* ZrTiGe2Si2 (C2), (100) surface, 4.4 Å film: PBEsol work function 4.2 eV
* Bi3SbTe6, neutral antimony antisite on the bismuth site (Sb_Bi) (site 3 of 3) in a sheet, 20-atom supercell: PBEsol (remark: doubtful) electron affinity 4.6 eV
* ordered Sc0.5Al0.5N (P4/mmm): PET-OMat-S (machine-learned potential) highest zone-centre vibration of the computed cell 629.1 cm⁻¹, energy of mixing from ScN and AlN in the Fm-3m structure 188.7 meV/atom
* α-PbO2-type GeO2: SevenNet-0 (machine-learned potential) energy of formation -1.6 eV per atom [experiment: GeO2 (phase not stated): formation enthalpy = -131.7 kcal/mol (298 K)]
* hexagonal Laves phase ZrAl2: r2SCAN density of states within about 0.4 eV of the Fermi level 0.340 states/eV per atom
* Fe3Co (Pmma): PET-OMat-S (machine-learned potential) volume 12 Å³ per atom
* (0 1 0)-oriented MnP-type PtSi surface, film thickness 7.3 Å: PBE density of states within about 0.4 eV of the Fermi level 0.413 states/eV per atom
* (1 1 0)-oriented Fe3Co2Al surface (P4/mmm), film thickness 3.9 Å: PBEsol calculated band gap 0.0 eV
* LaPd2Sb2 (P4/nmm), lead-on-antimony substitution (Pb_Sb) (5-fold site), doped with 12.5% lead: PBE density of states within about 0.4 eV of the Fermi level 0.454 states/eV per atom
* In2GaP3 (P3m1): r2SCAN lattice constant a 4.069 Å, lattice constant c 9.995 Å
* (1 1 0)-oriented BeAlB surface (F-43m), film thickness 3.5 Å: PBE+D3(BJ) (remark: doubtful) density of states within about 0.2 eV of the Fermi level 0.185 states/eV per atom
* TiSn3S8 (R-3m), neutral vacancy on the tin sublattice (V_Sn), 24-atom supercell: r²SCAN0 calculated widest gap near the Fermi level 2.540 eV, calculated gap between filled and empty levels 2.540 eV
* (0 0 1)-oriented CuTaS3 surface (Pnma), film thickness 5.8 Å: PBEsol calculated smallest direct gap 0.346 eV [experiment: bulk CuTaS3 (Pnma): band gap = 1.24 eV (photoluminescence)]
* Sb4Se3S3 (P2/m): PBE+D3(BJ) mean spacing of the layers 9.213 Å
* (0 0 1)-oriented YNbO4 surface (P2/c), film thickness 10.5 Å: LDA (remark: doubtful: it includes the strain energy of another functional's geometry) surface energy 1.4 J/m²
* HfTi2NbSi8 (Pm), neutral vacancy on the silicon sublattice (V_Si) (site 1 of 8), 24-atom supercell: PBEsol density of states within about 0.4 eV of the Fermi level 0.280 states/eV per atom